Calculated properties

Crystal	Symmetry	Case	Method	Remark	Result	experimental value
yttrium nickel silicide (YNi₂Si₂)	I4/mmm	(100)-oriented surface, 7.9 Å film	LDA	-	work function 4.34 eV	-
C15 ZrV2	Fd-3m	Co substituting for V, 1 in 16	r2SCAN	-	substitution energy -1.53 eV	-
MgCd2Zn3O6	Cm	neutral O interstitial, 36-atom cell, from the pure elements	r2SCAN	-	formation energy 0.77 eV	-
intermetallic NiPt	-	(110) thin film, about 12 Å thick ({100} on the underlying cubic axes)	PBE	-	density of states within about 0.2 eV of the Fermi level 1.509 states/eV per atom; spin polarisation near the Fermi level -56.61 %; largest spin moment on one atom 0.814 μB	-
AuAgZn2	Fm-3m	(110) surface, 6.6 Å film	WC	-	work function 4.72 eV	-
ordered Ta₀.₅Nb₀.₅N	Imm2	-	WC	-	density of states within about 0.2 eV of the Fermi level 0.072 states/eV per atom	-
ThCr2Si2-type BaCo₂As₂	-	(101)-oriented surface, 11.4 Å film	PBE	-	mean distance to the nearest neighbour 2.476 Å; distance between the film's outermost nuclei 10.22 Å; shortest distance between two atoms 2.217 Å	-
scandium aluminum nitride (Sc₂AlN₃)	C2/m	-	PBEsol	-	mean distance from Al to its 6 nearest neighbours 2.156 Å	-
ordered Cd₀.₇₅Zn₀.₂₅S	Pmm2	-	LDA	-	formation energy -0.73 eV/atom	-
ordered Sc₀.₂₅Al₀.₇₅N	Pm3̄m	neutral missing Al atom (v_Al), 32-atom cell	PBE	doubtful	net spin moment of the cell 0.186 μB; largest spin moment on one atom 0.031 μB	-
TiGe2O6	C2	-	rigid-ion Morse (force field)	-	bulk modulus 5 GPa	-
delta-GaSe	-	-	PBE+D3(BJ)	-	hole mass (harmonic mean over directions) 0.209 m_e	GaSe (P63mc): hole mass 1.17 m_e (film, 3 layers, in the basal plane, room-temperature ARPES)
ordered AsSbSe₀.₅TeS₁.₅	-	2D sheet	HSE06@PBE	doubtful	electron affinity 4.93 eV	-
ordered In₀.₄Ga₀.₆As	Cm	Cd substituting for In (Cd_In) (site 1 of 2), 1 in 6	PBEsol	-	substitution energy 0.66 eV	-
intermetallic TiAu₂	I4/mmm	(001)-oriented surface, 16.9 Å film	PBE	-	magnetic moment 0.20 μB/atom	-
Ga₃AsP₂	Cc	-	r2SCAN	-	formation energy -0.50 eV/atom	-
LiCl	Immm	S substituting for Cl, under +1.5% of biaxial strain in the (110) plane, 1 in 27	PBE	-	net spin moment of the cell 1 μB; largest spin moment on one atom 0.850 μB	-
TiSiN₂O	Cc	neutral missing Si atom (v_Si), 30-atom cell, from the pure elements	PBE	doubtful: it includes the strain energy of another functional's geometry	formation energy 9.47 eV	-
gallium tantalum oxide (GaTaO₄)	I4₁/amd	(110)-oriented surface, 4.5 Å film	r2SCAN+D3(BJ)+SOC	-	ionization potential 8.38 eV	-
trigonal Te	-	(0001)-oriented surface, 9.9 Å film	PBE	doubtful: it includes the strain energy of another functional's geometry	surface energy 0.41 J/m2	-
Si₂CGe	R3m	neutral missing Si atom (v_Si) (4-fold site), 28-atom cell	PBEsol	-	density of states within about 0.4 eV of the Fermi level 0.151 states/eV per atom	-
InBPSb	R3m	neutral missing In atom (v_In), 28-atom cell, from the pure elements	PET-OMat-S (machine-learned potential)	-	formation energy 2.19 eV	-
scandium indium oxide (ScInO₃)	R3̄	Sn substituting for In (Sn_In) (site 2 of 2), 25% Sn	LDA	-	computed widest gap near the Fermi level 2.296 eV; computed gap between filled and empty levels 0.000 eV	-
WTeS	C2/m	2D sheet, 1 layer	rev-vdW-DF2	-	electron effective mass 0.61 m_e	-